PBEsol gives GeSi₃ (#115) (-0.8% isotropic strain within the (001) plane) a transverse speed of sound in a polycrystal of 4.327 km/s and an elastic Debye temperature of 522.3 K.
r²SCAN predicts that D022 TiAl3 (I4/mmm) (at 3 GPa) has a phonon-limited resistivity at 300 K of 8.8 μΩ cm. As measured, TiAl3 (I4/mmm) has a resistivity of 20 μΩ cm (film, approximate value).
PBEsol gives BaSiF6 (R-3m) a volume of 12.9 Å³/atom. Measurements on BaSiF6 (R-3m) find a volume of 13.08 Å³/atom (diffraction).
HSE06@PBE predicts that La₂SSe₂ (#164) has a calculated band gap of 2.76 eV.